Calculated properties

At the r²SCAN+rVV10 level, antifluorite K2Se (space group Fm-3m) shows a mean atomic volume of 37.0 Å^3/atom. As measured, K2Se (Fm-3m) has a volume of 37.69 Å³/atom (diffraction).

According to optB86b-vdW, Nb2CCl2 (space group #166) has a mean atomic volume of 16.7 Å^3/atom.

According to r2SCAN, EuGa2H2 (space group P-3m1) has a mean atomic volume of 14.7 Å^3/atom.

According to r2SCAN, Dy2ZrS5 (space group #62) (remark: 4f moments left out) has a magnetization M of 0.00 μB per atom.

At the RPBE harmonic vibrations level, the +2% strained Pd3Ag/Rh(111) surface at 180 °C shows a metal–CO stretching frequency for on-top CO of 413 cm-1 and a stretching frequency ν(C–O) for top-site CO of 2046 cm-1.

At the r2SCAN level, YScGe3S (space group #63) shows an E_f of -1.04 eV/atom.

At the r²SCAN+U level, BaSrFe2O6 (space group #166) shows a calculated band gap of 0.00 eV.

At the PBE level, AcIr2B2 (space group #139) shows a magnetization M of 0.00 μB per atom.

According to r2SCAN, B1 calcium sulfide has an E_f of -2.47 eV/atom. Measurements on CaS (Fm-3m) find a formation enthalpy of -115 kcal/mol, or -2.49 eV/atom (298 K).

At the r2SCAN level, Ru4SiP (space group #31) shows a calculated band gap of 0.00 eV.

According to learned potential, on a structure that it relaxed and DFT didn't, the (100) surface of LaIr2As2 (space group P4/nmm) has a carbon adatom adsorption energy Ead predicted by an ML potential on its own relaxed structure of 2.57 eV, an adsorption energy E_ads of CH3 (structure optimized and energy computed with a machine-learning interatomic potential) of 0.11 eV and a ΔE_ads(C) − ΔE_ads(CH3) (MLIP energies, MLIP-relaxed geometry) of 2.46 eV.

At the the study of a defect (r²SCAN+rVV10, against HSE06's band edges) level, hydrogen in an interstitial position in YAgTe2 (space group #113) shows an energy of formation of the defect with the Fermi energy at the gap centre, in the growth limit that favours it of 1.93 eV.

At the r2SCAN level, LaRuGa (space group #62) shows a ρ of 8.35 g/cc, an energy above the convex hull of competing phases of 99 meV per atom, an atomisation energy per atom of 4.86 eV/atom and a N(EF) of 0.57 per eV per atom.

At the vdW-DF3-opt2 level, BaCaN (space group #164) shows a mean atomic volume of 27.9 Å^3/atom.

At the r²SCAN+rVV10 level, LuYO2Cl2 (space group #99) shows a ρ of 6.25 g/cc, an energy above the convex hull of competing phases of 27 meV per atom and an atomisation energy per atom of 6.33 eV/atom.

According to r2SCAN, Si: the Si(001) surface with 1 Ge and 3 H added, structure 0dba20 has a net change in energy since the start of -0.32 eV.

According to r2SCAN, SrSc4Au4 (space group #129) has a magnetization M of 0.00 μB per atom.

According to r2SCAN, Tm5Pd2Pb (space group I4/mcm) (remark: 4f moments left out) has a magnetization M of 0.00 μB per atom.

At the r2SCAN level, the (111) face of MgNi2 (space group #227) shows a surface energy γ of 1.86 J/m2.

At the the study of a defect (r²SCAN, against HSE06's band edges, with one trapped carrier's self-interaction removed) level, sodium replacing strontium in SrHgO2 (space group #166) shows an energy of formation of the defect with the Fermi energy at the gap centre, in the growth limit that favours it of 0.91 eV.

According to r²SCAN+rVV10, BeGeCl4 (space group #11) has a self-trapping energy EST of a hole of 0.66 eV and a hole polaron level depth (ε_pol − E_VBM) of 2.05 eV.

According to r²SCAN+rVV10, thorium ditelluride (ThTe2) (space group #62) has a mean atomic volume of 31.5 Å^3/atom.

According to r2SCAN, ZrO2: monoclinic ZrO2 with 1 Nb added, and 2 O and 1 Zr removed, in charge state +2, structure af058a has a net change in energy since the start of -0.41 eV.

At the r²SCAN+rVV10 level, lithium hexafluoroarsenate (LiAsF6) (space group #84) shows a ρ of 3.36 g/cc, an energy above the convex hull of competing phases of 38 meV per atom and an atomisation energy per atom of 3.84 eV/atom.

At the QSGW level, rubidium hexafluoronickelate(IV) (Rb2NiF6) (space group #225) shows a minimum direct band gap (QSGW) of 8.13 eV.

According to r²SCAN+rVV10, the (0001) face of AgScSe2 (space group #166) (another cut) (remark: may be polar) has a surface energy γ of 1.14 J/m2.

At the PBE0 level, InAlSb2O8 (space group #15) shows a calculated band gap of 4.34 eV.

At the r2SCAN level, BaBi2O6 (space group P-31m) shows a mean atomic volume of 17.5 Å^3/atom.

According to r2SCAN, CaPtAl4Si2 (space group #166) has a ρ of 4.24 g/cc, an energy above the convex hull of competing phases of -6 meV per atom, an atomisation energy per atom of 4.53 eV/atom and a N(EF) of 0.25 per eV per atom.

At the r²SCAN+rVV10 level, the (001) surface of YOBr (space group P4/nmm) shows an ionisation energy I at the semilocal level of 7.26 eV and an electron affinity (semilocal DFT) of 2.39 eV.

At the PBE barriers and bonds in kinetic Monte Carlo level, rhodium deposited at 0.03 monolayers per second on the (100) face of rhodium at 520 K shows a common logarithm of the number of islands per square centimeter of 12.66 and a bare seed fraction at 1 ML of 13.8 %.

At the PBE level, the (10-10) surface of NbRh3 (space group P63/mmc) shows a surface energy γ of 2.31 J/m2.